Calculated properties

PtBiTe [Pmn2_1, orthorhombic]
functional: MVS
density of states within about 0.2 eV of the Fermi energy: 0.520 states/eV per atom

rhombohedral Bi, -1.5% axial strain in the [1-100] direction
functional: HSE06 hybrid DFT
density of states within about 0.2 eV of the Fermi energy: 0.049 states/eV per atom
strain energy per atom: 1.395 meV/atom
uniaxial stress σ (positive in tension): -0.804 GPa

Ru2NiAl3 [P4/mmm, tetragonal]
functional: HSE06 hybrid DFT
density of states within about 0.2 eV of the Fermi energy: 0.295 states/eV per atom

YSc2Ni3 [P4/mmm, tetragonal], lattice parameters set to YSc2Pd3 values
functional: DFT-LDA
density of states within about 0.2 eV of the Fermi energy: 0.753 states/eV per atom

PtRhCu6 [P4/mmm, tetragonal]
functional: DFT-LDA
density of states within about 0.2 eV of the Fermi energy: 0.668 states/eV per atom

LaYCo [Immm, orthorhombic], at p = 4 GPa
functional: HSE06 hybrid DFT
remark: doubtful: the average over energy may be far from the value at the Fermi level itself, and can even change the other way
density of states within about 0.2 eV of the Fermi energy: 0.623 states/eV per atom

Ti2ZrVGe2 [P-4m2, tetragonal]
functional: HSE06 hybrid DFT
density of states within about 0.2 eV of the Fermi energy: 0.601 states/eV per atom

Lu2In2S [R-3m]
functional: r2SCAN meta-GGA
density of states within about 0.2 eV of the Fermi energy: 0.511 states/eV per atom

ordered Ba0.5Sr0.5CuGa [P-3m1, trigonal], lattice parameters set to BaSrPd2Ga2 values
functional: LDA+SOC
density of states within about 0.2 eV of the Fermi energy: 0.949 states/eV per atom

Ni2S [Cmcm, orthorhombic]
functional: r2SCAN+rVV10
density of states within about 0.2 eV of the Fermi energy: 0.913 states/eV per atom

HfRh4Zn2Al [P4/mmm, tetragonal]
functional: WC
density of states within about 0.2 eV of the Fermi energy: 0.218 states/eV per atom

PtAl4Sn [P4/mmm]
functional: r2SCAN meta-GGA
density of states within about 0.2 eV of the Fermi energy: 0.238 states/eV per atom
direction-averaged Drude plasma frequency: 4.516 eV
bare in-plane plasma frequency ω_p,ab: 4.368 eV
ω_p ∥ c: 4.798 eV
orientationally averaged ρλ figure of merit: 20.63 10⁻¹⁶ Ω m²
basal-plane resistivity scaling figure of merit (ρ_0λ): 22.55 10⁻¹⁶ Ω m²

In2Al2NSb3 [R3m, rhombohedral]
functional: HSE06 hybrid DFT
density of states within about 0.2 eV of the Fermi energy: 0.114 states/eV per atom

Li2Zn3Al [R-3m, rhombohedral]
functional: vdW-DF-cx
density of states within about 0.2 eV of the Fermi energy: 0.281 states/eV per atom

Ta [Im-3m], -1.2% uniaxial strain along [111]
functional: MS-PBEl
density of states within about 0.2 eV of the Fermi energy: 1.319 states/eV per atom
mean carrier speed at the Fermi energy: 6.145 10⁵ m/s
direction-averaged Drude plasma frequency: 9.171 eV
bare in-plane plasma frequency ω_p,ab: 9.170 eV
ω_p ∥ c: 9.173 eV
orientationally averaged ρλ figure of merit: 4.120 10⁻¹⁶ Ω m²
experimental value: unstrained Ta (Im-3m): plasma energy 7.2 eV (295 K, Drude fit), plasma energy 6.2 eV

Ni3Ga2Zn [P-3m1, trigonal]
functional: SCAN
density of states within about 0.2 eV of the Fermi energy: 0.483 states/eV per atom

TiTa5Pt2 [P-4m2]
functional: PBEsol+SOC
density of states within about 0.2 eV of the Fermi energy: 0.743 states/eV per atom

BaGaGe [P-6m2, hexagonal]
functional: OFR2
density of states within about 0.2 eV of the Fermi energy: 0.449 states/eV per atom
mean carrier speed at the Fermi energy: 5.498 10⁵ m/s

ordered Pd2In0.5Ga0.5Al2 [C2/m, monoclinic], at p = 6 GPa
functional: r2SCAN meta-GGA
density of states within about 0.2 eV of the Fermi energy: 0.230 states/eV per atom

Lu2SnSe [R-3m, rhombohedral]
functional: optB88-vdW
remark: doubtful: the cell isn't fully relaxed
density of states within about 0.2 eV of the Fermi energy: 0.390 states/eV per atom
mean carrier speed at the Fermi energy: 4.404 10⁵ m/s

Pd4Zn2AgSn [P4/mmm, tetragonal], lattice parameters set to Pd4Zn2InSn values
functional: r2SCAN+SOC
density of states within about 0.2 eV of the Fermi energy: 0.384 states/eV per atom

TaSi2C3 [P3m1, trigonal], +1% axial strain in the [0001] direction
functional: r2SCAN meta-GGA
density of states within about 0.2 eV of the Fermi energy: 0.357 states/eV per atom
strain energy per atom: 1.541 meV/atom
uniaxial stress σ (positive in tension): 4.128 GPa

Ti6PtAl [Pm-3, cubic]
functional: r2SCAN meta-GGA
density of states within about 0.2 eV of the Fermi energy: 1.333 states/eV per atom

Al2ScZn [F-43m, cubic]
functional: DFT-LDA
density of states within about 0.2 eV of the Fermi energy: 0.664 states/eV per atom